Ta2VO6 [P4_2/mnm, tetragonal] | r2SCAN | atomic volume 12 Å³/atom [experimental value: volume = 11.05 Å³/atom (diffraction)]
V4O5F7 [P1, triclinic] | r²SCAN+U | atomic volume 12 Å³/atom
W2Cr [Cmcm, orthorhombic] | r2SCAN | atomic volume 14 Å³/atom
Zr3V2Ge3 [P6_3/mcm, hexagonal] | r2SCAN | atomic volume 17 Å³/atom
Lu2Co3Ru [R-3m, rhombohedral], no spin | r2SCAN | atomic volume 15 Å³/atom
LiSi3P3 [Pbam, orthorhombic] | r2SCAN | atomic volume 22 Å³/atom
NbRuBe4 [F-43m] | r2SCAN | atomic volume 10 Å³/atom
Sc3CoC4 [Immm, orthorhombic] | r2SCAN | atomic volume 11 Å³/atom [experimental value: volume = 11.11 Å³/atom (293 K, diffraction)]